- MgGeO$_{3}$ (C2/m, no. 12), +2% biaxial strain in the (001) plane, other dimensions held: revPBE+D3(BJ) electron band mass 0.35 m_0
- cubic LaAlO$_{3}$ (Pm-3m, no. 221): DFT (PBEsol) average volume per atom 11 Å3/atom [measured: volume 11.11 Å³/atom (diffraction)]
- Rb$_{4}$SeS$_{4}$ (P-43m, no. 215), +1.5% shear strain between [110] and [001]: DFT (LDA) computed E$_{g}$ 1.4 eV
- ordered Mg$_{0.25}$Cd$_{0.25}$Zn$_{0.5}$Te (Pm, no. 6): PBE+SOC computed lowest direct bandgap 0.776 eV